Relaxed structures from a DFT study of Co on Nb's site in LiNbO3 (R3c)

They can include metastable forms and reference structures, such as a clean host or a free molecule. Learned potentials proposed many of the starting structures, and made any amorphous part.

A periodic cell (CoLi38Nb37O114, charge +3, atomic moments summing to 1 μB), relaxed in r2SCAN with forces of up to 0.10 eV/Å left:
190
Lattice="7.7065 10.3818 4.6279 12.8441 -1.4831 -4.6279 -5.1376 11.8649 -4.6279" pbc="T T T"
O 8.582 9.018 -7.893
O 6.178 10.511 -7.702
O 8.525 11.629 -7.666
Li 10.357 8.847 -7.032
Li 5.03 9.091 -6.954
Li 7.729 13.356 -7.023
Co 7.712 10.152 -6.805
Nb 10.233 14.831 -6.254
Nb 10.274 5.926 -6.234
Nb 2.535 10.41 -6.24
O 6.82 8.605 -6.076
O 12.129 3.04 -5.356
O 9.287 4.581 -5.353
O 9.59 7.521 -5.409
O 11.7 9.11 -5.394
O -0.887 10.227 -5.364
O 4.28 10.192 -5.407
O 8.957 10.389 -5.389
O 9.212 13.424 -5.391
O 6.8 14.49 -5.387
O 11.91 14.629 -5.378
O 11.844 17.913 -5.376
O 6.824 5.723 -5.346
O 11.943 5.777 -5.347
O 4.426 7.481 -5.347
O 1.585 9.03 -5.349
O 1.861 11.925 -5.342
O 12.143 11.964 -5.322
O 4.107 13.452 -5.346
O 9.578 16.349 -5.33
O 7.646 10.889 -5.124
Li 12.739 16.254 -4.761
Li 7.733 7.377 -4.674
Li 12.828 7.47 -4.664
Li 10.256 2.981 -4.628
Li 2.515 7.378 -4.633
Li -0.033 11.897 -4.607
Li 10.269 11.918 -4.604
Li 7.677 16.346 -4.648
Li 4.939 11.843 -4.496
Nb 15.622 17.773 -4.116
Nb 10.262 0.022 -3.95
Nb 7.693 4.446 -3.905
Nb 12.808 4.462 -3.911
Nb 10.256 8.833 -3.911
Nb 0.017 8.925 -3.907
Nb 4.998 8.885 -3.925
Nb -2.633 13.339 -3.913
Nb 2.524 13.385 -3.911
Nb 7.783 13.429 -3.893
Nb 12.843 13.4 -3.903
Nb 10.286 17.825 -3.93
O 6.049 13.082 -3.163
O 5.801 1.545 -3.054
O 3.228 6.015 -3.05
O 8.392 5.984 -3.05
O 6.136 7.578 -3.14
O -1.668 8.701 -3.068
O 8.542 8.729 -3.106
O 13.688 8.714 -3.074
O 5.759 10.43 -3.103
O 16.072 10.445 -3.058
O 10.884 10.457 -3.12
O 16.301 13.171 -3.055
O 13.536 15.004 -3.072
O 6.156 16.438 -3.065
O 16.409 16.432 -3.055
O 11.403 16.529 -3.063
O 10.938 19.37 -3.061
O 8.607 -0.171 -3.038
O 10.972 1.515 -3.035
O 3.549 3.102 -3.038
O 8.709 3.064 -3.045
O 13.811 3.093 -3.045
O 6.028 4.27 -3.031
O 11.155 4.263 -3.014
O 13.51 5.995 -3.036
O 0.984 7.541 -3.038
O 11.217 7.528 -3.019
O 3.412 8.76 -3.014
O 0.656 10.459 -3.013
O -1.609 12.002 -3.045
O 3.518 12.009 -3.049
O 8.72 12.023 -3.024
O 13.825 12.029 -3.038
O 0.843 13.199 -3.033
O 11.182 13.225 -3.022
O -1.943 14.879 -3.048
O 3.228 14.91 -3.023
O 8.436 14.904 -3.021
O 0.986 16.473 -3.044
O 3.456 17.644 -3.032
O 8.627 17.609 -3.035
O 14.096 18.098 -2.56
Li 7.661 10.395 -2.43
Li 12.806 10.396 -2.37
Li 7.684 1.495 -2.307
Li -0.03 5.945 -2.304
Li 5.126 5.949 -2.33
Li 10.249 5.911 -2.266
Li 15.405 5.928 -2.325
Li 2.524 10.422 -2.255
Li 5.147 14.811 -2.35
Li 15.41 14.847 -2.303
Li -0.043 14.884 -2.311
Li 10.307 14.87 -2.262
Li 7.718 19.277 -2.325
Nb 10.234 2.937 -1.609
Nb -0.035 2.986 -1.615
Nb 5.1 2.968 -1.594
Nb 2.521 7.388 -1.578
Nb 7.679 7.433 -1.64
Nb 12.862 7.416 -1.602
Nb 17.972 7.419 -1.625
Nb -0.033 11.931 -1.602
Nb 5.133 11.858 -1.631
Nb 10.263 11.861 -1.607
Nb 15.416 11.881 -1.627
Nb 2.564 16.332 -1.61
Nb 12.839 16.294 -1.562
Nb 7.695 16.352 -1.592
O 1.886 0.073 -0.784
O 6.669 6.078 -0.769
O 7.01 8.966 -0.754
O 19.53 10.504 -0.77
O 6.807 11.687 -0.766
O 11.965 11.676 -0.768
O 4.47 13.428 -0.782
O 4.217 19.381 -0.763
O 4.114 1.609 -0.723
O 1.63 2.784 -0.717
O 6.794 2.792 -0.728
O 4.424 4.507 -0.722
O 9.606 4.478 -0.707
O 1.552 6.033 -0.713
O 11.841 6.061 -0.739
O 4.215 7.25 -0.738
O 9.349 7.222 -0.743
O 14.53 7.242 -0.726
O 17.295 8.947 -0.723
O 1.86 8.963 -0.736
O 12.158 8.956 -0.747
O 4.113 10.524 -0.742
O 9.293 10.5 -0.728
O 14.431 10.498 -0.735
O 1.62 11.695 -0.718
O 17.089 11.688 -0.727
O 9.611 13.411 -0.714
O 14.733 13.401 -0.73
O 1.567 14.993 -0.725
O 6.712 14.966 -0.749
O 11.872 14.968 -0.698
O 9.392 16.127 -0.746
O 4.231 16.171 -0.73
O 1.827 17.882 -0.66
O 7.034 17.885 -0.736
O 1.656 20.56 -0.725
Li 10.263 8.884 -0.054
Li 2.537 4.429 0.016
Li 7.677 4.478 -0.017
Li 5.124 8.909 -0.014
Li 15.429 8.901 0.007
Li 7.693 13.341 -0.011
Li 12.839 13.337 0.028
Li 2.565 13.355 -0.011
Li 5.226 17.761 0.014
Nb 5.106 5.941 0.689
Nb 10.271 5.941 0.703
Nb 2.545 10.379 0.705
Nb 7.698 10.392 0.684
Nb 12.888 10.401 0.65
Nb 5.131 14.833 0.686
Nb 10.236 14.839 0.73
O 3.438 5.743 1.597
O 5.794 7.484 1.56
O 10.97 7.481 1.559
O 3.537 9.028 1.584
O 8.69 9.032 1.576
O 13.839 9.035 1.587
O 6.023 10.202 1.575
O 11.171 10.218 1.55
O 8.367 11.939 1.564
O 6.114 13.475 1.56
O 8.572 14.677 1.593
O 5.809 16.381 1.576
Li 7.68 7.454 2.155
Li 5.135 11.861 2.284
Li 10.248 11.903 2.301
Nb 10.357 8.994 2.922
Li 7.693 10.396 4.447

A periodic cell (CoLi38Nb37O114, charge +5, atomic moments summing to 2.7 μB), relaxed in r2SCAN:
190
Lattice="7.7065 10.3818 4.6279 12.8441 -1.4831 -4.6279 -5.1376 11.8649 -4.6279" pbc="T T T"
O 8.599 9.065 -7.949
O 6.149 10.416 -7.803
O 8.479 11.614 -7.724
O 6.461 7.738 -7.161
Li 10.38 8.836 -7.017
Co 7.641 10.13 -6.964
Li 7.739 13.361 -7.026
Li 4.932 9.084 -6.945
Nb 10.259 5.961 -6.227
O 6.873 8.617 -6.185
Nb 2.538 10.402 -6.223
Nb 10.222 14.82 -6.24
O 4.482 7.513 -5.351
O 9.57 7.586 -5.408
O 11.702 9.105 -5.36
O -0.869 10.236 -5.357
O 4.31 10.181 -5.41
O 8.704 10.428 -5.393
O 9.207 13.404 -5.376
O 6.813 14.498 -5.355
O 11.913 14.624 -5.362
O 12.12 3.045 -5.338
O 9.265 4.617 -5.349
O 6.819 5.741 -5.32
O 11.916 5.785 -5.322
O 1.603 9.033 -5.32
O 7.539 11.051 -5.308
O 1.868 11.927 -5.329
O 12.149 11.966 -5.296
O 4.108 13.452 -5.33
O 9.589 16.34 -5.303
O 11.863 17.908 -5.348
Li 12.75 16.255 -4.761
Li 12.852 7.461 -4.667
Li 10.254 3.058 -4.633
Li 2.525 7.374 -4.617
Li -0.018 11.893 -4.591
Li 7.686 16.354 -4.628
Li 7.766 7.318 -4.54
Li 4.948 11.85 -4.488
Li 10.337 12.004 -4.479
Nb 10.202 0.117 -4.03
Nb 7.694 4.434 -3.884
Nb 12.808 4.463 -3.893
Nb 10.31 8.79 -3.854
Nb 0.023 8.931 -3.887
Nb 4.975 8.894 -3.875
Nb -2.614 13.332 -3.93
Nb 2.518 13.36 -3.905
Nb 12.847 13.428 -3.901
Nb 7.788 13.461 -3.851
Nb 10.287 17.806 -3.912
O 6.136 7.587 -3.124
O -1.668 8.707 -3.055
O 8.558 8.735 -3.113
O 5.808 10.442 -3.129
O 10.888 10.45 -3.11
O 8.722 12.006 -3.05
O 6.058 13.104 -3.131
O 13.543 15.019 -3.053
O 8.626 -0.182 -3.03
O 5.805 1.549 -3.042
O 10.992 1.464 -2.983
O 3.545 3.104 -3.016
O 8.718 3.062 -3.033
O 13.815 3.096 -3.021
O 11.153 4.236 -3.003
O 6.029 4.267 -3.006
O 3.229 6.022 -3.036
O 8.388 5.986 -3.04
O 13.516 5.988 -3.014
O 0.981 7.549 -3.01
O 11.229 7.477 -2.972
O 13.699 8.711 -3.048
O 3.393 8.778 -2.976
O 0.646 10.468 -2.989
O 16.081 10.45 -3.039
O -1.636 12.007 -3.003
O 3.528 12.002 -3.038
O 13.824 12.03 -3.025
O 0.845 13.191 -3.012
O 11.189 13.222 -3.014
O 16.293 13.183 -3.046
O -1.958 14.864 -3.03
O 3.238 14.897 -3.012
O 8.465 14.92 -2.982
O 6.169 16.435 -3.04
O 0.985 16.466 -3.032
O 11.42 16.536 -3.028
O 16.384 16.489 -3.043
O 3.465 17.63 -3.033
O 8.632 17.606 -3.016
O 10.915 19.372 -3.049
Li 12.791 10.388 -2.372
Li 7.688 1.501 -2.279
Li 15.412 5.921 -2.319
Li -0.05 5.96 -2.281
Li 5.128 5.952 -2.308
Li 7.685 10.39 -2.344
Li 5.165 14.806 -2.336
Li -0.051 14.883 -2.308
Li 15.427 14.886 -2.298
Li 7.73 19.267 -2.315
Li 10.244 5.878 -2.235
Li 2.52 10.426 -2.222
Li 10.309 14.862 -2.227
Nb 15.371 11.909 -1.661
Nb 10.249 2.931 -1.585
Nb -0.036 3 -1.602
Nb 5.102 2.97 -1.579
Nb 2.517 7.382 -1.551
Nb 7.683 7.43 -1.619
Nb 12.89 7.406 -1.573
Nb 17.963 7.413 -1.619
Nb -0.031 11.931 -1.575
Nb 5.139 11.863 -1.615
Nb 10.264 11.865 -1.587
Nb 2.589 16.283 -1.641
Nb 7.705 16.357 -1.563
Nb 12.829 16.261 -1.517
O 1.904 0.075 -0.801
O 19.519 10.511 -0.773
O 6.814 11.683 -0.754
O 11.968 11.674 -0.763
O 4.476 13.427 -0.763
O 4.282 19.355 -0.78
O 4.11 1.605 -0.695
O 1.623 2.789 -0.703
O 6.791 2.786 -0.708
O 4.424 4.503 -0.703
O 9.621 4.474 -0.691
O 1.542 6.03 -0.69
O 6.676 6.08 -0.748
O 11.859 6.055 -0.713
O 4.216 7.241 -0.721
O 9.353 7.218 -0.727
O 14.556 7.229 -0.709
O 17.297 8.945 -0.715
O 1.871 8.96 -0.703
O 7.019 8.966 -0.739
O 12.177 8.952 -0.734
O 4.126 10.528 -0.726
O 9.291 10.499 -0.727
O 14.452 10.504 -0.726
O 1.621 11.695 -0.692
O 17.086 11.731 -0.72
O 9.609 13.411 -0.699
O 14.725 13.407 -0.714
O 11.869 14.944 -0.666
O 1.57 14.993 -0.708
O 6.713 14.977 -0.722
O 9.406 16.129 -0.721
O 4.234 16.175 -0.72
O 1.834 17.878 -0.679
O 7.052 17.898 -0.72
O 1.669 20.562 -0.714
Li 10.275 8.88 -0.075
Li 2.53 4.428 0.036
Li 7.685 4.481 -0.026
Li 5.131 8.903 -0.001
Li 15.444 8.876 0.02
Li 2.576 13.347 -0.019
Li 7.687 13.34 0.004
Li 5.27 17.737 0.03
Li 12.825 13.326 0.064
Nb 2.821 19.222 0.365
Nb 12.927 10.406 0.644
Nb 5.1 5.935 0.706
Nb 10.292 5.934 0.718
Nb 2.552 10.378 0.727
Nb 7.706 10.397 0.702
Nb 5.134 14.841 0.703
Nb 10.225 14.842 0.761
O 11.187 10.24 1.539
O 3.44 5.73 1.623
O 5.791 7.482 1.572
O 10.988 7.487 1.56
O 3.547 9.025 1.608
O 8.707 9.035 1.585
O 13.849 9.04 1.608
O 6.037 10.193 1.594
O 8.366 11.947 1.576
O 6.111 13.485 1.576
O 8.558 14.688 1.613
O 5.778 16.402 1.598
Li 7.685 7.44 2.006
Li 5.14 11.855 2.238
Li 10.244 11.916 2.293
Nb 10.415 9.029 2.884
Li 7.71 10.41 4.3

A periodic cell (CoLi16Nb15O48, charge +6), relaxed in HSE06 with forces of up to 0.12 eV/Å left:
80
Lattice="-5.1376 -8.8986 0 -10.2753 0 0 -5.1376 -2.9662 -9.2559" pbc="T T T"
Li -12.648 -7.397 -9.212
Li -10.271 -2.986 -9.169
Nb -15.121 -5.948 -8.892
Nb -12.944 -10.245 -8.621
Nb -10.244 -5.905 -8.562
Nb -18.024 -10.352 -8.506
O -14.473 -4.239 -7.95
O -9.484 -10.574 -7.707
O -6.641 -2.87 -7.722
O -14.454 -10.623 -7.607
O -12.207 -8.915 -7.575
O -17.43 -8.805 -7.604
O -14.424 -7.116 -7.603
O -9.102 -7.1 -7.607
O -11.827 -6.259 -7.618
O -9.768 -4.364 -7.629
O -11.911 -2.732 -7.583
Li -10.294 -8.809 -7.13
Li -12.652 -4.553 -7.058
O -6.244 -5.626 -7.018
Co -5.136 -3.144 -7.043
Li -15.448 -8.834 -6.907
Li -8.031 -4.245 -6.909
Nb -12.856 -7.445 -6.168
O -5.857 -4.764 -6.177
Nb -10.365 -2.9 -6.198
Nb -7.779 -7.518 -6.096
O -4.122 -3.17 -5.441
O -16.083 -10.321 -5.287
O -8.79 -8.808 -5.261
O -13.877 -8.733 -5.327
O -11.183 -7.725 -5.293
O -16.386 -7.648 -5.297
O -13.431 -5.882 -5.307
Li -10.323 -5.892 -5.282
O -8.325 -5.887 -5.302
O -11.431 -4.217 -5.339
O -8.682 -3.264 -5.341
O -5.291 -2.608 -5.347
Li -7.959 -1.567 -4.574
Li -15.326 -6.06 -4.468
Li -7.644 -10.306 -4.428
Nb -15.422 -8.881 -3.879
Nb -10.175 -8.692 -3.764
Nb -12.788 -4.585 -3.805
Nb -7.928 -4.464 -3.794
O -11.891 -9.114 -3.084
O -6.733 -5.688 -3.064
O -4.233 -4.687 -3.077
O -12.316 -2.937 -3.082
O -7.1 -2.909 -3.136
O -6.765 -9.146 -2.969
O -14.814 -7.363 -2.996
O -9.269 -1.291 -3.001
O -4.16 -1.257 -3
O -9.469 -4.57 -2.859
O -9.545 -7.299 -2.825
O -11.866 -5.825 -2.848
Li -10.398 -2.825 -2.624
Li -5.146 -3.001 -2.424
Li -12.967 -7.417 -2.259
Li -7.559 -7.404 -2.343
Nb -7.558 -1.375 -1.72
Nb -5.17 -5.882 -1.605
Nb -2.616 -1.473 -1.56
Nb -10.349 -5.914 -1.464
O -13.406 -8.844 -0.769
O -6.227 -7.189 -0.764
O -13.829 -6.178 -0.685
O -5.737 -4.368 -0.698
O -8.563 -2.88 -0.747
O -3.543 -2.81 -0.68
O -11.189 -1.748 -0.69
O -6.044 -1.688 -0.724
O -8.336 -8.876 -0.636
Li -15.395 -8.823 -0.565
O -11.269 -7.223 -0.581
O -8.672 -6.033 -0.572
O -11.009 -4.398 -0.51
Li -2.717 -4.527 -0.049

A periodic cell (CoLi16Nb15O48, charge +6, net moment 2 μB), relaxed in HSE06 with forces of up to 0.19 eV/Å left:
80
Lattice="-5.1376 -8.8986 0 -10.2753 0 0 -5.1376 -2.9662 -9.2559" pbc="T T T"
Li -12.655 -7.415 -9.191
Li -10.257 -2.996 -9.172
Nb -15.139 -6.004 -8.899
Nb -12.915 -10.277 -8.585
Nb -10.239 -5.905 -8.57
Nb -18 -10.35 -8.528
O -14.496 -4.28 -7.88
O -9.479 -10.59 -7.726
O -6.654 -2.897 -7.723
O -14.45 -10.632 -7.6
O -12.194 -8.918 -7.57
O -17.432 -8.817 -7.609
O -14.385 -7.136 -7.621
O -9.107 -7.109 -7.607
O -11.811 -6.259 -7.606
O -9.764 -4.371 -7.626
O -11.923 -2.744 -7.579
Li -10.288 -8.793 -7.133
O -6.327 -5.626 -7.093
Li -12.645 -4.564 -7.041
Co -5.125 -3.153 -7.04
Li -15.438 -8.822 -6.909
Li -8.03 -4.231 -6.915
Nb -12.861 -7.437 -6.171
O -6.008 -4.762 -6.204
Nb -10.368 -2.902 -6.197
Nb -7.782 -7.506 -6.098
O -4.117 -2.916 -5.419
O -16.085 -10.321 -5.286
O -8.783 -8.805 -5.258
O -13.876 -8.731 -5.328
O -11.186 -7.73 -5.292
O -16.381 -7.642 -5.314
O -13.432 -5.86 -5.315
Li -10.338 -5.901 -5.34
O -8.353 -5.903 -5.28
O -11.429 -4.22 -5.328
O -8.696 -3.274 -5.331
O -5.227 -2.333 -5.307
Li -7.967 -1.572 -4.58
Li -15.336 -6.045 -4.498
Li -7.628 -10.297 -4.411
Nb -15.418 -8.872 -3.885
Nb -10.173 -8.698 -3.766
Nb -12.771 -4.601 -3.789
Nb -7.943 -4.477 -3.787
O -7.097 -2.923 -3.156
O -11.883 -9.117 -3.077
O -6.739 -5.695 -3.057
O -4.237 -4.675 -3.107
O -12.307 -2.944 -3.078
O -6.756 -9.143 -2.969
O -14.809 -7.359 -3.001
O -9.265 -1.286 -3.007
O -4.147 -1.244 -2.986
O -9.541 -7.301 -2.827
O -11.865 -5.845 -2.833
O -9.473 -4.568 -2.827
Li -10.401 -2.813 -2.618
Li -5.139 -2.998 -2.424
Li -12.965 -7.431 -2.263
Li -7.563 -7.414 -2.327
Nb -7.562 -1.385 -1.723
Nb -5.169 -5.887 -1.61
Nb -2.605 -1.481 -1.553
Nb -10.322 -5.946 -1.469
O -13.412 -8.867 -0.762
O -6.216 -7.189 -0.757
O -13.825 -6.185 -0.69
O -5.738 -4.38 -0.696
O -8.567 -2.875 -0.735
O -3.538 -2.824 -0.684
O -11.173 -1.766 -0.721
O -6.042 -1.698 -0.73
Li -15.409 -8.852 -0.595
O -8.322 -8.884 -0.631
O -11.269 -7.242 -0.58
O -8.666 -6.066 -0.566
O -11.009 -4.431 -0.502
Li -2.718 -4.532 -0.052

A periodic cell (CoLi16Nb15O48, charge +5, net moment 3 μB), relaxed in HSE06 with forces of up to 0.19 eV/Å left:
80
Lattice="-5.1376 -8.8986 0 -10.2753 0 0 -5.1376 -2.9662 -9.2559" pbc="T T T"
Li -12.66 -7.457 -9.213
Li -10.274 -2.974 -9.195
Nb -15.078 -5.931 -8.851
Nb -12.887 -10.329 -8.552
Nb -10.246 -5.903 -8.572
Nb -18.044 -10.361 -8.508
O -14.534 -4.298 -7.936
O -9.474 -10.628 -7.728
O -6.684 -2.889 -7.745
O -14.463 -10.616 -7.6
O -12.194 -8.918 -7.579
O -17.435 -8.815 -7.603
O -14.376 -7.161 -7.626
O -9.107 -7.107 -7.619
O -11.823 -6.249 -7.627
O -9.762 -4.364 -7.643
O -11.92 -2.746 -7.583
Li -10.272 -8.813 -7.129
O -6.352 -5.632 -7.072
Li -12.689 -4.554 -7.06
Co -5.168 -3.189 -6.956
Li -15.439 -8.841 -6.944
Li -8.013 -4.227 -6.942
Nb -12.862 -7.442 -6.187
O -6.028 -4.75 -6.186
Nb -10.37 -2.9 -6.211
Nb -7.774 -7.501 -6.109
O -4.12 -2.913 -5.398
O -16.079 -10.319 -5.289
O -8.778 -8.8 -5.27
O -13.868 -8.727 -5.323
O -11.181 -7.73 -5.31
O -16.382 -7.639 -5.308
O -13.429 -5.86 -5.329
O -8.369 -5.909 -5.276
O -11.431 -4.219 -5.338
O -8.697 -3.274 -5.345
O -5.223 -2.297 -5.297
Li -10.345 -5.902 -5.217
Li -7.961 -1.564 -4.579
Li -15.346 -6.037 -4.528
Li -7.629 -10.298 -4.427
Nb -15.422 -8.874 -3.877
Nb -10.173 -8.706 -3.776
Nb -12.771 -4.592 -3.8
Nb -7.936 -4.478 -3.8
O -7.084 -2.924 -3.178
O -11.891 -9.126 -3.099
O -6.738 -5.7 -3.063
O -4.235 -4.673 -3.112
O -12.301 -2.935 -3.087
O -6.762 -9.125 -2.973
O -14.79 -7.355 -3.013
O -9.27 -1.301 -3.018
O -4.144 -1.249 -2.989
O -11.855 -5.829 -2.852
O -9.562 -7.306 -2.845
O -9.465 -4.573 -2.844
Li -10.398 -2.825 -2.552
Li -5.142 -2.997 -2.432
Li -12.929 -7.426 -2.259
Li -7.595 -7.4 -2.289
Nb -7.567 -1.388 -1.728
Nb -5.164 -5.897 -1.615
Nb -2.597 -1.48 -1.556
Nb -10.316 -5.917 -1.42
O -13.398 -8.857 -0.787
O -6.206 -7.189 -0.761
O -8.548 -2.892 -0.766
O -8.337 -8.879 -0.653
O -13.817 -6.176 -0.695
O -5.73 -4.38 -0.708
O -3.536 -2.818 -0.683
O -11.172 -1.777 -0.739
O -6.039 -1.695 -0.742
O -11.273 -7.236 -0.583
O -8.653 -6.09 -0.579
O -10.989 -4.409 -0.485
Li -15.402 -8.857 -0.404
Li -2.692 -4.527 -0.05

A periodic cell (CoLi16Nb15O48, charge +4), relaxed in HSE06 with forces of up to 0.25 eV/Å left:
80
Lattice="-5.1376 -8.8986 0 -10.2753 0 0 -5.1376 -2.9662 -9.2559" pbc="T T T"
Li -12.697 -7.444 -9.23
Li -10.28 -2.965 -9.207
Nb -15.15 -5.942 -8.76
Nb -12.857 -10.357 -8.556
Nb -10.24 -5.904 -8.57
Nb -18.053 -10.36 -8.489
O -14.541 -4.322 -7.887
O -6.629 -2.855 -7.781
O -9.431 -10.636 -7.678
O -9.722 -4.373 -7.65
O -14.452 -10.617 -7.611
O -12.18 -8.921 -7.592
O -17.418 -8.807 -7.61
O -14.36 -7.216 -7.636
O -9.109 -7.124 -7.641
O -11.822 -6.244 -7.637
O -11.886 -2.749 -7.599
O -6.405 -5.595 -7.151
Li -10.247 -8.842 -7.076
Li -12.683 -4.546 -7.071
Li -15.434 -8.864 -6.952
Li -7.907 -4.261 -6.955
Co -5.166 -3.227 -6.838
Nb -12.855 -7.455 -6.203
Nb -10.341 -2.91 -6.224
Nb -7.747 -7.453 -6.132
O -6.027 -4.708 -6.142
O -4.118 -2.866 -5.413
O -16.056 -10.324 -5.301
O -13.855 -8.733 -5.32
O -8.755 -8.75 -5.283
O -11.181 -7.749 -5.32
O -16.369 -7.642 -5.311
O -13.409 -5.868 -5.348
O -8.391 -5.909 -5.262
O -11.416 -4.222 -5.35
O -8.673 -3.263 -5.348
O -5.296 -2.288 -5.274
Li -10.351 -5.92 -5.085
Li -15.364 -5.978 -4.631
Li -7.659 -10.317 -4.504
Li -7.934 -1.558 -4.549
Nb -15.425 -8.867 -3.874
Nb -10.179 -8.733 -3.796
Nb -12.782 -4.577 -3.828
Nb -7.926 -4.473 -3.814
O -11.891 -9.146 -3.087
O -6.739 -5.702 -3.072
O -4.239 -4.664 -3.123
O -12.292 -2.93 -3.099
O -7.105 -2.932 -3.129
O -6.768 -9.119 -2.987
O -14.78 -7.348 -3.027
O -9.278 -1.298 -3.011
O -4.14 -1.261 -3.004
O -9.592 -7.319 -2.87
O -11.86 -5.811 -2.882
O -9.457 -4.582 -2.861
Li -5.153 -2.984 -2.46
Li -10.383 -2.833 -2.485
Li -12.913 -7.424 -2.252
Li -7.621 -7.398 -2.291
Nb -7.606 -1.398 -1.687
Nb -5.164 -5.897 -1.631
Nb -2.591 -1.481 -1.572
Nb -10.313 -5.917 -1.431
O -13.42 -8.853 -0.762
O -6.204 -7.192 -0.779
O -8.341 -8.876 -0.674
O -13.823 -6.179 -0.698
O -5.737 -4.384 -0.721
O -8.611 -2.852 -0.722
O -3.547 -2.819 -0.706
O -11.192 -1.773 -0.739
O -6.057 -1.692 -0.728
O -11.277 -7.234 -0.61
O -8.658 -6.1 -0.596
O -11.008 -4.419 -0.498
Li -15.428 -8.858 -0.274
Li -2.7 -4.53 -0.062

A periodic cell (CoLi16Nb15O48, charge +4, net moment 2 μB), relaxed in HSE06 with forces of up to 0.17 eV/Å left:
80
Lattice="-5.1376 -8.8986 0 -10.2753 0 0 -5.1376 -2.9662 -9.2559" pbc="T T T"
Li -12.699 -7.421 -9.225
Li -10.279 -2.969 -9.199
Nb -15.192 -5.964 -8.731
Nb -12.87 -10.343 -8.555
Nb -10.236 -5.902 -8.57
Nb -18.06 -10.364 -8.488
O -14.55 -4.313 -7.895
O -6.678 -2.885 -7.777
O -9.45 -10.634 -7.694
O -14.461 -10.604 -7.614
O -12.171 -8.927 -7.588
O -17.423 -8.819 -7.613
O -14.356 -7.211 -7.631
O -9.117 -7.13 -7.645
O -11.821 -6.244 -7.633
O -9.723 -4.371 -7.649
O -11.897 -2.753 -7.596
O -6.455 -5.653 -7.204
Li -10.239 -8.826 -7.106
Li -12.69 -4.55 -7.079
Li -7.888 -4.303 -6.953
Li -15.44 -8.858 -6.938
Co -5.211 -3.237 -6.909
Nb -12.845 -7.452 -6.198
O -6.031 -4.765 -6.161
Nb -10.339 -2.908 -6.222
Nb -7.736 -7.439 -6.145
O -4.164 -2.899 -5.358
O -16.055 -10.323 -5.304
O -13.847 -8.735 -5.324
O -8.749 -8.747 -5.283
O -11.173 -7.754 -5.315
O -16.36 -7.644 -5.322
O -13.395 -5.873 -5.335
O -8.398 -5.913 -5.26
O -11.416 -4.216 -5.345
O -8.678 -3.261 -5.344
O -5.284 -2.302 -5.257
Li -10.35 -5.918 -5.122
Li -15.362 -5.962 -4.664
Li -7.629 -10.277 -4.459
Li -7.951 -1.56 -4.537
Nb -15.418 -8.855 -3.886
Nb -10.171 -8.72 -3.783
Nb -12.762 -4.583 -3.81
Nb -7.923 -4.473 -3.82
O -11.872 -9.142 -3.074
O -6.731 -5.697 -3.078
O -4.224 -4.659 -3.122
O -12.281 -2.933 -3.094
O -7.099 -2.927 -3.136
O -6.759 -9.115 -2.99
O -14.776 -7.341 -3.035
O -9.267 -1.287 -3.017
O -4.126 -1.26 -3.016
O -9.574 -7.307 -2.856
O -11.843 -5.822 -2.869
O -9.447 -4.573 -2.85
Li -10.371 -2.817 -2.474
Li -5.145 -2.982 -2.431
Li -7.607 -7.396 -2.289
Li -12.913 -7.427 -2.245
Nb -7.616 -1.409 -1.678
Nb -5.163 -5.895 -1.633
Nb -2.587 -1.477 -1.565
Nb -10.308 -5.922 -1.424
O -13.413 -8.844 -0.77
O -6.2 -7.192 -0.781
O -8.343 -8.866 -0.679
O -13.818 -6.175 -0.705
O -5.738 -4.382 -0.724
O -8.636 -2.827 -0.701
O -3.553 -2.814 -0.71
O -11.193 -1.767 -0.748
O -6.059 -1.695 -0.724
O -11.267 -7.236 -0.601
O -8.647 -6.091 -0.588
O -11.014 -4.419 -0.488
Li -15.423 -8.86 -0.318
Li -2.708 -4.525 -0.06

A periodic cell (CoLi16Nb15O48, charge +3, net moment 1 μB), relaxed in HSE06 with forces of up to 0.20 eV/Å left:
80
Lattice="-5.1376 -8.8986 0 -10.2753 0 0 -5.1376 -2.9662 -9.2559" pbc="T T T"
Li -15.422 -11.844 -9.222
Li -12.724 -7.447 -9.237
Nb -15.17 -5.911 -8.707
Nb -10.242 -5.894 -8.57
Nb -18.045 -10.355 -8.497
Nb -12.843 -10.376 -8.534
O -14.524 -4.345 -7.878
O -9.412 -10.621 -7.66
O -9.12 -7.135 -7.655
O -9.697 -4.37 -7.655
O -6.652 -2.797 -7.7
O -14.467 -10.601 -7.618
O -12.187 -8.886 -7.625
O -17.407 -8.803 -7.623
O -14.365 -7.221 -7.64
O -11.824 -6.219 -7.637
O -11.871 -2.748 -7.625
O -6.447 -5.618 -7.165
Li -10.249 -8.843 -7.066
Li -12.698 -4.531 -7.062
Li -15.439 -8.868 -6.959
Li -7.843 -4.259 -6.947
Co -5.125 -3.191 -6.794
Nb -12.853 -7.467 -6.214
Nb -7.742 -7.425 -6.152
Nb -10.332 -2.91 -6.231
O -6.028 -4.742 -6.096
O -11.416 -4.214 -5.367
O -3.936 -2.956 -5.374
O -16.059 -10.323 -5.313
O -13.856 -8.739 -5.325
O -8.738 -8.735 -5.294
O -11.177 -7.771 -5.341
O -16.368 -7.642 -5.318
O -13.399 -5.895 -5.345
O -8.418 -5.914 -5.26
O -8.672 -3.248 -5.347
O -5.187 -2.426 -5.143
Li -10.377 -5.925 -5.013
Li -15.376 -5.946 -4.691
Li -7.693 -10.349 -4.569
Li -7.926 -1.552 -4.535
Nb -15.436 -8.864 -3.878
Nb -12.826 -4.54 -3.858
Nb -10.183 -8.758 -3.819
Nb -7.912 -4.473 -3.836
O -11.891 -9.17 -3.104
O -6.747 -5.708 -3.069
O -4.251 -4.676 -3.095
O -12.291 -2.919 -3.094
O -7.126 -2.936 -3.106
O -6.777 -9.11 -2.991
O -14.785 -7.354 -3.027
O -9.288 -1.295 -3.014
O -4.132 -1.255 -2.988
O -9.623 -7.328 -2.897
O -11.875 -5.769 -2.919
O -9.449 -4.588 -2.889
Li -5.166 -2.976 -2.514
Li -10.378 -2.841 -2.451
Li -12.9 -7.415 -2.267
Li -7.651 -7.393 -2.273
Nb -7.629 -1.416 -1.674
Nb -5.168 -5.9 -1.627
Nb -2.589 -1.476 -1.574
Nb -10.321 -5.894 -1.448
O -13.424 -8.849 -0.766
O -6.205 -7.203 -0.77
O -8.341 -8.868 -0.673
O -13.826 -6.173 -0.697
O -5.746 -4.391 -0.716
O -8.635 -2.846 -0.731
O -3.549 -2.814 -0.708
O -11.195 -1.753 -0.734
O -6.064 -1.688 -0.726
O -11.29 -7.228 -0.64
O -8.673 -6.105 -0.622
O -11.008 -4.407 -0.514
Li -15.422 -8.875 -0.23
Li -2.698 -4.522 -0.076
